Task: estimate the LDA result for ScSF in Pmmn, orthorhombic (remark: doubtful: it includes the strain energy of another functional's geometry).
Answer: energy of formation -2.92 eV/atom

Q: What does r2SCAN give for Hf3Ti3CoSb2 in P-62m?
A: The density is 9.540 g/cm³, the mean distance to the nearest neighbour is 2.722 Å, the lattice constant a is 7.579 Å, the lattice constant c is 3.435 Å and the mean distance from the Ti site to its 13 nearest neighbours is 3.111 Å.

Q: What does BEEF-vdW give for CH5NSe2 in Pc, monoclinic (at 4 GPa)?
A: The calculated band gap is 0.86 eV.

Q: What does MACE-MPA-0 (machine-learned potential) give for Ta2LaNaO6 in Fm-3m, cubic?
A: The longitudinal speed of sound in a polycrystal is 6.032 km/s, the transverse speed of sound in a polycrystal is 2.767 km/s and the elastic Debye temperature is 394.6 K.

Q: What does MACE-MPA-0 (machine-learned potential) give for Cr2C in Fddd (-1.5% biaxial strain in the (001) plane)?
A: The volume is 8.5 Å³/atom.

Task: estimate the HSE06 result for MoTi2Se3Te3 in P3m1.
Answer: calculated band gap 0.00 eV

Q: What does r2SCAN give for CaBaGeS4 in P21/m, monoclinic (-2% uniaxial strain along [100])?
A: The lattice constant a is 6.520 Å, the lattice constant b is 6.783 Å, the lattice constant c is 8.456 Å, the density is 3.530 g/cm³, the mean distance to the nearest neighbour is 2.413 Å and the shortest distance from Ca to its first shell of neighbours is 2.827 Å.

Q: What does HSE06 give for Y2SiWO8 in I-4, tetragonal?
A: The calculated smallest direct gap is 4.595 eV.

Q: What does vdW-DF2 give for AlZr4 in I4/mmm, tetragonal?
A: The density of states within about 0.2 eV of the Fermi level is 1.165 states/eV per atom.

Task: estimate the r2SCAN result for α-AgGaO2 in R-3m.
Answer: lattice constant a 2.991 Å, lattice constant c 18.63 Å, density 7.232 g/cm³ and mean distance to the nearest neighbour 2.024 Å
As measured, it has a = 2.989, c = 18.523 Å (3-layer polytype, powder XRD).

Q: What does HSE06 give for AlIn3Sc2N6 in P3m1, trigonal (+3.6% biaxial strain in the (0001) plane)?
A: The calculated band gap is 2.22 eV.

Task: estimate the LDA result for Co4Hf5Ge in P4/mmm, tetragonal (remark: doubtful: it includes the strain energy of another functional's geometry).
Answer: energy of formation -0.44 eV/atom

Q: What does PET-OMat-S+D3(BJ) (machine-learned potential) give for Al2GaInP2SbAs in Cm, monoclinic (-1% biaxial strain in the (010) plane)?
A: The energy relative to the unstrained cell is 1.749 meV/atom and the mean in-plane stress, positive in tension is -1.155 GPa.

Task: estimate the LAK result for Ti3Pb in I4/mmm (remark: doubtful: it includes the strain energy of another functional's geometry).
Answer: energy of formation 0.03 eV/atom

Task: estimate the vdW-DF-cx result for stannite SnCdCu2S4 in I-42m, tetragonal (+1% uniaxial strain along [100], other dimensions held).
Answer: energy relative to the unstrained cell 1.081 meV/atom and uniaxial stress, positive in tension 0.866 GPa

Q: What does SOGGA give for Ti3InN in Pm-3m?
A: The volume is 14.2 Å³/atom.